Calculated properties

According to r2SCAN+rVV10, Au3Ag3In2Sn [P3m1] has a D(E) averaged from about 0.2 eV below to about 0.2 eV above EF of 0.352 states/eV per atom.

At the PBE level, a freestanding sheet of germanium monoselenide (+1.5% equibiaxial in-plane strain) shows a hole effective mass mh* harmonically averaged over directions of 0.291 m0, an E_strained − E_unstrained of 2.634 meV per atom and an average in-plane stress (tensile positive) of 0.689 N/m.

According to rigid-ion Morse (force field), BST50 [P4mm] (remark: doubtful) has an average volume per atom of 12 A^3/atom.

According to GW (G0W0 from PBE), Sc3C2F [P-3m1] has a calculated lowest direct bandgap of 0.903 eV.

At the GW (G0W0 from LDA) level, tetragonal PTO shows a calculated Eg of 3.2 eV.

At the HSE06@PBE level, MgS [P63mc] (+1.5% biaxial strain in the (0001) plane) shows a calculated Eg of 4.3 eV.

According to LAK, TaNb3CN3 [Pmm2] (uniaxial strain ε = +1% along [001]) has an average volume per atom of 11 A^3/atom.

According to r2SCAN, SnSi3Ge4 [P-4m2] (uniaxial strain ε = -0.8% along [001]) has a softest optical mode frequency at q = 0 (negative if unstable) of 62.20 1/cm.

According to PBE, RuCo [P-3m1] has a crystal density of 10.64 g/cc, an average nearest-neighbor distance of 2.512 Å, a lattice parameter a of 2.655 Å, a c-axis length of 8.175 Å and an avg. NN distance at the Co site (12 neighbors) of 2.583 Å.

At the PBE level, beta-NiZn [Pm-3m] shows a D(E) averaged from about 0.2 eV below to about 0.2 eV above EF of 0.606 states/eV per atom and an average band velocity magnitude at EF of 4.678 10⁵ m/s.

According to PBE, InGaAlN3 [P3m1] (-1.5% biaxial strain in the (0001) plane) has an average volume per atom of 13 A^3/atom.

According to PBEsol, a sheet of WSeTe (+1.5% biaxial strain in its plane) (remark: doubtful) has an ionization potential of 4.7 eV.

At the HSE06@PBE level, w-BN [P63mc] (+1.5% uniaxial strain along [0001], other dimensions held) shows a calculated Eg of 6.6 eV. As measured, unstrained BN (hexagonal (h-BN), P63/mmc) has a band gap of 5.8 eV (reflection).

At the HSE06@PBE level, silver(I) carbonate [C2/m] shows a calculated lowest direct bandgap of 2.001 eV.

At the r2SCAN+D3(BJ) level, chalcopyrite copper indium telluride shows a calculated Eg of 0.4 eV. In the lab, it shows a band gap of 0.95 eV.

At the PBE level, LiBiHf2O6 [C2/m] shows an average volume per atom of 15 A^3/atom.